Simulation summary

Crystal, Symmetry, Case, Theory, Atomic volume [A^3/atom], observed
CdZnCl4, "C2/m, #12", -, PET-OMAD-S+D3(BJ) (machine-learned potential), 21.6, -
α-vanadium pentoxide, -, at p = 0.5 GPa, PBE+D3(BJ), 12.7, "V2O5 (Pmmn) at ambient pressure: volume 12.80 Å³/atom (292 K, diffraction)"
wurtzite gallium arsenide, "P63mc, #186", -, DFT-LDA, 22.3, GaAs (F-43m): volume 22.59 Å³/atom (diffraction)
MnCoPtPd, Pmm2, -1.5% uniaxial strain along [100], DFT (PBE), 13.9, -